Calculations on In3Al2P2As3 in Cm with SevenNet-l3i5 (machine-learned potential) yield a ΘD (elastic) of 297.4 K. Calculations on the (100) facet of monoclinic HfWNi4 in C2/m (thickness t = 3.9 Å) with PBEsol yield a surface energy of 2.6 J/m². Calculations on orthorhombic BaSnHf2O6 in Pmm2 with r2SCAN yield a calculated bandgap of 3.6 eV. With PBEsol, we obtain for the (010) facet of orthorhombic MgZnO2 in Pmc21 (thickness t = 16.8 Å) a surface energy of 1.3 J/m². With GFN1-xTB (tight binding), we obtain for Si2GeC in P-4m2 a volume per atom of 16 Å^3/atom. Calculations on hexagonal Co2CuAg in P-6m2 with MACE-MPA-0 (machine-learned potential) yield a bulk elastic modulus of 148 GPa. Calculations on the (10-10) facet of trigonal PdCo2 in P-3m1 (thickness t = 11.4 Å) with PBE yield a surface energy of 1.8 J/m². With PBE, we obtain for a neutral Zn vacancy in spinel ZnGa2O4 in Fd-3m (28-atom cell) an average outward breathing displacement of the defect's nearest neighbours of 0.118 Å and a maximum change in position of a host atom of 0.125 Å. Measurements on Ni2MnGa (L2_1, Fm-3m) find an ordered moment of 3.86 μB (for Mn). With r2SCAN, we obtain for Ni2MnGa in I4/mmm an electronic density of states near the Fermi level (within about 0.2 eV) of 0.375 states/eV per atom, a Fermi velocity averaged over the Fermi surface of 6.352 10⁵ m/s, a spin polarization ratio near the Fermi energy of 2.05 % and a largest single-site spin moment (m_max) of 3.502 μB. Calculations on a neutral N vacancy in BaC2N2S2 in C2/c (28-atom cell, from the pure elements) with PET-OMat-S (machine-learned potential) yield a ΔEf of 3.3 eV. With HSE06, we obtain for the (100) surface of OsRuAl4 in C2/m (4.2 Å film) (remark: doubtful: the k-mesh, or the interpolation on it, may be too coarse) a workfunction of 3.3 eV. Calculations on Li2Al2SiGe3O12 in P1 with SevenNet-0 (machine-learned potential) yield a transverse elastic wave velocity in the polycrystal of 3.747 km/s and a ΘD (elastic) of 563.8 K. Calculations on a neutral Ga vacancy (site 4 of 4) in Ga2AlAs3 in P1 (24-atom cell) with PBE+D3 (remark: doubtful) yield a net spin magnetisation per cell of 0.204 μB and a largest single-site spin moment (m_max) of 0.086 μB. Calculations on Ti in Fm-3m with optB86b-vdW yield an electronic density of states near the Fermi level (within about 0.4 eV) of 1.640 states/eV per atom. With PBEsol, we obtain for arsenic substituting for selenium (next to 3 Hf) in a sheet of Hf3VSe8 (4.17% As substitution) a z_max − z_min of the atomic positions of 3.294 Å and a mean dopant–neighbour distance over the 3 closest atoms of 2.627 Å. Calculations on Ta3Co8Al in C2/m with PBE yield a volume per atom of 12 Å^3/atom. Calculations on the (11-20) facet of trigonal AlCu2InO4 in P-3m1 (thickness t = 4.7 Å) with r2SCAN yield an E_vac − E_CBM of 3.9 eV. Calculations on a neutral lithium interstitial in rhombohedral Mg2Zn5O7 in R3m (42-atom cell, μi = μi(pure element)) with PBE yield a ΔEf of -0.4 eV. With revTPSS, we obtain for the (110) facet of orthorhombic LiSi2N3 in Cmc21 (thickness t = 9.2 Å) an E_vac − E_CBM of 1.7 eV. Calculations on aluminum substituting for nickel (next to 12 Ni) in cubic CuNi7 in Fm-3m (1-in-28 replacement) with MACE-MPA-0 (machine-learned potential) yield a substitutional energy of -1.6 eV. With AM05, we obtain for a neutral hydrogen interstitial in hexagonal WMoN2 in P63/mmc (32-atom cell, μi = μi(pure element)) (remark: doubtful: it includes the strain energy of another functional's geometry) a ΔEf of 1.5 eV. Calculations on the (100) facet of tetragonal CsLiBr2 in P4/nmm (thickness t = 7.8 Å) with PBE yield a surface energy of 0.1 J/m². With WC, we obtain for a neutral hydrogen interstitial in monoclinic MgCdZnO3 in Cm (24-atom supercell at +1% equibiaxial strain parallel to (11-20), pure elements as reservoirs) (remark: doubtful: it includes the strain energy of another functional's geometry) a ΔEf of 1.2 eV. With LDA, we obtain for O substituting for N (site 3 of 3) in Ga2Al2N3P in Pm (1 in 12) a lattice parameter a of 5.300 Å, a b lattice parameter of 3.285 Å, a lattice parameter c of 5.889 Å, a mean dopant–neighbour distance over the 4 closest atoms of 2.141 Å and a volume change per atom of 1.340 %. Calculations on monoclinic Ga4Al3As7 in Cm with LDA yield a lattice parameter a of 13.21 Å, a b lattice parameter of 3.989 Å and a lattice parameter c of 11.94 Å. Calculations on WMo3C4 in Imm2 with PBEsol yield an electronic density of states near the Fermi level (within about 0.4 eV) of 0.204 states/eV per atom. With LDA, we obtain for K3S2O in P3 a conduction-band effective mass of 0.38 m₀. Calculations on the (110) surface of Ta2O5 in Cmmm (7.3 Å film) with PBE yield an ionisation energy of 6.7 eV. Calculations on the (10-10) surface of Nb2CN in R-3m (3.6 Å film) with SevenNet-0 (machine-learned potential) yield a surface energy of 1.8 J/m². Calculations on the (010) facet of monoclinic GaAl3S6 in Cm (thickness t = 5.4 Å) with vdW-DF (remark: doubtful: it includes the strain energy of another functional's geometry) yield a surface energy of 0.4 J/m². When GeO2 (P42/mnm) is measured, the band gap is 4.6 eV (rutile, single crystal, spectroscopic ellipsometry). With HSE06@PBE, we obtain for argutite (germanium oxide) a calculated lowest direct bandgap of 3.316 eV. With rev-vdW-DF2, we obtain for a two-dimensional structure of orthorhombic ferric oxychloride (FeOCl) in Pmmn (1 monolayer) (remark: not the ground state) a workfunction of 6.6 eV.